Computed values

Experimentally, KIO3 (P1) has a volume of 17.76 Å³/atom (diffraction). Within PBEsol, rhombohedral KIO3 (R3m) is found to have a volume of 17.2 Å³/atom.
Si₇C (Pmm2) was studied in SCAN, where its volume equals 17.2 Å³/atom.
Within r2SCAN, Ag5Cu3 (P4/mmm) is found to have a volume of 15.1 Å³/atom.
Within PBEsol, WSiGe (P3₂12) is found to have a volume of 14.1 Å³/atom.